1. rhombohedral graphite (carbon) (space group R-3m, no. 166), ε_[1-100] = +2.4%, uniaxial: GFN1-xTB (tight binding) volume 8.7 Å³ per atom [experiment: unstrained C (R-3m): volume 8.74 Å³/atom (diffraction)]
2. BiTe (bismuth monotelluride) (space group F-43m, no. 216): PET-OMAD-S (machine-learned potential) volume 46.4 Å³ per atom [experiment: BiTe (P-3m1): volume 33.94 Å³/atom (diffraction)]
3. SnS2 (space group Fd-3m): MACE-MPA-0 (machine-learned potential) volume 23.8 Å³ per atom
4. nevskite (BiSe) (space group P-3m1), -1.5% uniaxial strain along [1-100]: r2SCAN+D3(BJ) volume 29.9 Å³ per atom [experiment: unstrained BiSe (Fm-3m): volume 26.87 Å³/atom (diffraction)]
5. Ag3LaGa2O6 (space group C2/m, no. 12), ε_[100] = +1%, uniaxial: r2SCAN volume 14.0 Å³ per atom
6. Ir4Zn3Si (space group I4/mmm, no. 139): HSE06 volume 13.3 Å³ per atom
7. Ga3Al5PAs7 (space group R3m, no. 160): MACE-MPA-0 (machine-learned potential) volume 23.1 Å³ per atom
8. MgNb2Pt9 (space group P4/mmm, no. 123): HSE06 volume 15.4 Å³ per atom
9. BaLa2MgS5 (space group I4/mcm, no. 140): PET-OMAD-S (machine-learned potential) volume 24.1 Å³ per atom
10. TiCo3Al5 (space group Imm2, no. 44): SevenNet-l3i5 (machine-learned potential) (remark: doubtful: it relaxed to a cell whose proportions differ from the given one's by over 8%) volume 15.1 Å³ per atom
11. MgHf3N4 (space group I4/mmm, no. 139), ε_[001] = +2.25%, uniaxial: mBEEF volume 11.2 Å³ per atom
12. Ta4V6GeSi (space group P-3m1, no. 164): r2SCAN volume 14.8 Å³ per atom